* orthorhombic copper gallium aluminum selenide Cu2GaAlSe4 (P2221): HSE06 hybrid DFT calculated energy band gap 1.75 eV [observed: CuAl0.5Ga0.5Se2 (alloy): band gap = 2.21 eV (single crystal, 10 K, from A exciton series, wavelength-modulated reflectivity)]
* zincblende ZnTe: r2SCAN meta-GGA E_f -0.57 eV per atom [observed: formation enthalpy = -120 kJ/mol (zincblende (B3), 298 K)]
* orthorhombic lithium iron oxide Li3FeO3 (Pnma): r2SCAN+U maximum magnetic moment on an individual atom 3.66 μ_B, magnetization 0.00 T, energy of the lowest non-ferromagnetic order relative to the ferromagnetic state -151 meV per magnetic atom
* monoclinic NaLiNi2I2O12 (P2): r2SCAN+U+rVV10 net magnetization 0.00 Bohr magnetons per atom
* orthorhombic zinc beryllium telluride ZnBe2Te3 (Imm2): a search for surface states (r2SCAN) (remark: may differ on a face or cut of like energy) calculated energy depth to which empty surface states extend into the bandgap 0.27 eV, calculated intrusion of filled surface bands into the bulk gap 0.00 eV, calculated part of the energy gap E_g taken up by surface states 0.27 eV
* monoclinic C22F14 (C2/m): r2SCAN+rVV10 bulk modulus K 19 GPa
* tetragonal YIn(AsO4)2 (I-4m2), compare: mixture: RPBE against the same mixture relaxed again ΔE_RPBE vs. competing-phase mixture 11 meV per atom
* ZrNb3C4 (R-3m), (01-18) surface: the study of adsorption in HSE06+D4 (starting from r2SCAN's structures) HSE06-D4 E_ad of H -0.22 eV
* LuRh (Pm-3m): r2SCAN meta-GGA mass density 12.46 g cm⁻³, E_hull (compound itself excluded from the hull) -164 meV per atom, atomization energy per atom 5.90 eV per atom, density of states at the Fermi level 0.32 per eV per atom
* tetragonal CuHgAuSnTe4 (I-4): r2SCAN+rVV10 modulus of rigidity (G) 17 GPa, Young's modulus (Y) 46 GPa
* MnP-type PdSi: r2SCAN meta-GGA atomic volume 14.8 Å³ per atom [observed: volume = 14.65 Å³/atom (diffraction)]
* orthorhombic vanadium tungsten manganese boride VW2MnB4 (Pmm2), (001) facet, slab: large: r2SCAN meta-GGA H adsorption energy (r2SCAN) -0.07 eV, N adsorption energy (r2SCAN) -1.06 eV, difference in adsorption energies (H minus N) at the r²SCAN level 0.988 eV